Compound	Space group	System	Method	Remark	Result	experiment
BaIn2TeSe3	C2	-1% biaxial strain in the (100) plane	r²SCAN	-	volume 33.2 Å³/atom	-
caesium nitrite (CsNO2)	Amm2	-	GGA-PBEsol	-	bulk modulus 17 GPa	-
Na2ScO6Cl	R-3	-	SOGGA	doubtful	static dielectric constant ε0 33.3	-
Cs2P2SO5	Imm2	-	GGA-PBEsol	-	a 6.721 angstrom; cell parameter along the b axis 8.493 angstrom; lattice parameter c 8.185 angstrom; mass per unit volume 3.126 g/cm³; mean nearest-neighbor separation 1.942 angstrom	-
strontium dioxide (SrO2)	Cmcm	+2.25% uniaxial strain along [001], other dimensions held	r2SCAN+D3(BJ)	-	energy relative to the unstrained structure 4.449 meV per atom; uniaxial stress (tension positive) 3.558 GPa	-
ordered Ge2.5Si0.5N4	F-43m	+1.5% biaxial strain in the (111) plane	HSE06	-	computed band gap 3.05 eV	-
CaZrPbO5	P-1	-1.2% uniaxial strain along [100]	GGA-PBEsol	without LO-TO splitting	highest-frequency Γ mode without LO–TO splitting 689 cm⁻¹	-
NaLaIn2I6	R3	-	evGW@r2SCAN	-	computed band gap 5.08 eV	-
VNiIrPt	Pmmm	-	r²SCAN	without LO-TO splitting	highest-frequency Γ mode without LO–TO splitting 244 cm⁻¹	-
MgCd5S4Te2	P1	-	r²SCAN	-	frequency of the lowest Γ-point optical mode (negative values denote imaginary frequencies) 37.01 cm⁻¹	-
TaTiSi	I4/mmm	-	rev-vdW-DF2	-	volume 15.6 Å³/atom	-
alpha-lanthanum disulphide	P2_1/c	-	PBEsol+D3(BJ)	-	volume 21.4 Å³/atom	LaS2 (Pnma): volume 22.93 Å³/atom (diffraction)
HfZr3C	Pm-3m	-	GGA-PBEsol	-	intraband plasma frequency ωp (isotropic average) 4.125 eV; ρ × λ (directional average) 10.27 10⁻¹⁶ Ω m²; Poisson's ratio (Hill) 0.300; vL (polycrystal) 5.247 km s⁻¹; vt (polycrystal) 2.803 km s⁻¹; θD from elastic constants 349.2 K	-
VIr2Rh	P4/mmm	-	optB88-vdW	-	electronic density of states near the Fermi level (within about 0.2 eV) 0.572 states/eV per atom; mean Fermi velocity ⟨vF⟩ 4.818 10⁵ m/s; G_VRH 194.3 GPa; aggregate Young's modulus Y (VRH) 479.5 GPa; elastic stiffness c11 501.6 GPa; elastic stiffness c12 193.9 GPa	-
ordered Ga0.2Al0.8N	I4/m	at 4 GPa	r2SCAN+D4	-	volume 8.3 Å³/atom	-
YRu2Si2	Fmmm	-	PBEsol+DMFT	-	largest paramagnetic-state d-shell local moment at long times 0.064 μ_B; largest instantaneous d-electron local moment 1.422 μ_B; quasiparticle mass renormalisation 1.074	-
LaMgPd2Zn	I-4m2	on the lattice of SrMgPd2Zn	r²SCAN	-	300 K lattice-scattering resistivity in the basal plane 17.41 μΩ·cm; phonon-limited resistivity along the c axis at 300 K 23.80 μΩ·cm; λe-ph 0.416; electron mean free path λ (300 K) 7.281 nm	-
ZrTi2Pd3Zn6	Imm2	-	GGA-PBEsol	-	electronic density of states near the Fermi level (within about 0.4 eV) 0.466 states/eV per atom	-
PS2	C2/m	-	HSE06+D3(BJ)	-	computed band gap 1.40 eV	-
Hf2TiSiO8	I-4m2	-	GGA-PBEsol	-	vt (polycrystal) 3.414 km s⁻¹; θD from elastic constants 508.0 K	-
NaCoO2	P4/nmm	-	MACE-MPA-0+D3(BJ) (machine-learned potential)	not the ground state; without LO-TO splitting	highest-frequency Γ mode without LO–TO splitting 684 cm⁻¹	NaCoO2 (R-3m): highest zone-centre phonon 586 cm⁻¹ (powder, Raman scattering)
TiO2	C2/m	-	MS0	-	computed band gap 2.90 eV	TiO2 (tetragonal): band gap 3.1 eV
ZrSi2CGe2	Imm2	+3% biaxial strain in the (100) plane, other dimensions held	GGA-PBEsol	-	electronic density of states near the Fermi level (within about 0.2 eV) 0.320 states/eV per atom; mean biaxial stress (tension positive) 6.871 GPa	-
SrHOI	P6_3mc	-1% biaxial strain in the (0001) plane	MACE-MPA-0 (machine-learned potential)	-	volume 23.1 Å³/atom	-
ScSbNi2O6	R3	-	GGA-PBEsol	not the ground state	largest local magnetic moment (spin contribution) 1.569 μ_B	ordered moment 1.72 μB (for Ni, 4 K, neutron powder diffraction)
Li2Ga2SeS3	C2	-	TASK	-	computed band gap 4.37 eV	-
D022 tantalum trialuminide	-	+2% biaxial strain in the (001) plane, other dimensions held	MACE-MPA-0 (machine-learned potential)	without LO-TO splitting	highest-frequency Γ mode without LO–TO splitting 322 cm⁻¹	-
La3Bi6SbAs2	C2/m	-1% biaxial strain in the (010) plane	MVS	-	electronic density of states near the Fermi level (within about 0.4 eV) 0.526 states/eV per atom	-
Ca4H7F	P-43m	-	r²SCAN	-	mass per unit volume 1.938 g/cm³; mean nearest-neighbor separation 2.347 angstrom; a 5.425 angstrom; mean F–neighbor distance (4 nearest neighbors) 2.343 angstrom; mean H–neighbor distance (4 nearest neighbors) 2.350 angstrom	-
BeZnSeTe	P3m1	-	GGA-PBEsol	-	elastic stiffness c13 30.81 GPa; elastic stiffness c33 137.2 GPa; elastic stiffness c44 27.47 GPa; Poisson's ratio (Hill) 0.271; vL (polycrystal) 4.528 km s⁻¹; vt (polycrystal) 2.538 km s⁻¹	-
MnCoRhSn	Pmmm	-	r²SCAN	doubtful: it relaxed to a cell whose proportions differ from the given one's by over 8%	frequency of the lowest Γ-point optical mode (negative values denote imaginary frequencies) 106.8 cm⁻¹	-
Sc3RhZn2	P4/mmm	-	PBEsol+U	-	electronic density of states near the Fermi level (within about 0.2 eV) 0.759 states/eV per atom	-